hexagonal WC, (0001) biaxial strain, ε = +1% / r²SCAN / resistivity from phonons at 300 K (in the basal plane) 13.21 μΩ cm / resistivity from phonons at 300 K (along c) 15.43 μΩ cm / electron-phonon coupling constant λ 0.160 / electrons' mean free path at 300 K 22.93 nm; vs measured: unstrained WC (P-6m2): resistivity = 19 μΩ cm; unstrained WC (WC type, P-6m2): resistivity = 19.2 μΩ cm
TaVN (#129) / r²SCAN / resistivity from phonons at 300 K (in the basal plane) 10.63 μΩ cm / resistivity from phonons at 300 K (along c) 57.13 μΩ cm / electron-phonon coupling constant λ 0.380 / electrons' mean free path at 300 K 9.076 nm
TiZrVC2 (R3m), on the lattice of TiTaVC2 / PBEsol / resistivity from phonons at 300 K (in the basal plane) 20.36 μΩ cm / resistivity from phonons at 300 K (along c) 41.30 μΩ cm / electron-phonon coupling constant λ 0.383 / electrons' mean free path at 300 K 5.336 nm
TaHfC2 (#123), at the lattice parameters of TaNbC2 / PBEsol / resistivity from phonons at 300 K (in the basal plane) 12.83 μΩ cm / resistivity from phonons at 300 K (along c) 10.37 μΩ cm / electron-phonon coupling constant λ 0.487 / electrons' mean free path at 300 K 8.461 nm
Pd (#225), (001) biaxial strain, ε = -1% / PBEsol / resistivity from phonons at 300 K (in the basal plane) 8.191 μΩ cm / resistivity from phonons at 300 K (along c) 8.004 μΩ cm / electron-phonon coupling constant λ 0.348 / electrons' mean free path at 300 K 7.515 nm; vs measured: unstrained Pd (Fm-3m): resistivity = 11 μΩ cm (bulk); unstrained Pd (fcc, Fm-3m): resistivity = 10.8 μΩ cm (273 K)
ε-TiH2 (I4/mmm), at 7.5 GPa / r²SCAN / resistivity from phonons at 300 K (in the basal plane) 18.46 μΩ cm / resistivity from phonons at 300 K (along c) 17.01 μΩ cm / electron-phonon coupling constant λ 0.217 / electrons' mean free path at 300 K 9.595 nm; vs measured: TiH2 (Fm-3m) at ambient pressure: resistivity = 71 μΩ cm (polycrystal, 298 K, AC impedance at 10 Hz)
ZrTa2C3 (#164) / PBEsol / resistivity from phonons at 300 K (in the basal plane) 17.62 μΩ cm / resistivity from phonons at 300 K (along c) 16.28 μΩ cm / electron-phonon coupling constant λ 0.581 / electrons' mean free path at 300 K 6.071 nm
TiWN2 (P-6m2) / PBEsol (remark: doubtful) / resistivity from phonons at 300 K (in the basal plane) 22.98 μΩ cm / resistivity from phonons at 300 K (along c) 70.27 μΩ cm / electron-phonon coupling constant λ 0.118 / electrons' mean free path at 300 K 13.80 nm
L11 PtCu (#166) / PBEsol / resistivity from phonons at 300 K (in the basal plane) 2.710 μΩ cm / resistivity from phonons at 300 K (along c) 4.879 μΩ cm / electron-phonon coupling constant λ 0.143 / electrons' mean free path at 300 K 28.50 nm
fcc Ca (#225), (001) biaxial strain, ε = -4.5% / PBEsol (remark: doubtful) / resistivity from phonons at 300 K (in the basal plane) 13.68 μΩ cm / resistivity from phonons at 300 K (along c) 13.21 μΩ cm / electron-phonon coupling constant λ 0.170 / electrons' mean free path at 300 K 14.01 nm; vs measured: unstrained Ca (Fm-3m): resistivity = 3.42 μΩ cm (298 K); unstrained Ca (fcc, Fm-3m): resistivity = 3.6 μΩ cm (295 K)
anti-CdI2-type Ta2C / PBEsol / resistivity from phonons at 300 K (in the basal plane) 15.96 μΩ cm / resistivity from phonons at 300 K (along c) 12.96 μΩ cm / electron-phonon coupling constant λ 0.180 / electrons' mean free path at 300 K 17.78 nm; vs measured: resistivity = 49 μΩ cm (293 K)
YAgSn (#186) / r²SCAN (remark: doubtful) / resistivity from phonons at 300 K (in the basal plane) 25.06 μΩ cm / resistivity from phonons at 300 K (along c) 70.36 μΩ cm / electron-phonon coupling constant λ 0.078 / electrons' mean free path at 300 K 28.68 nm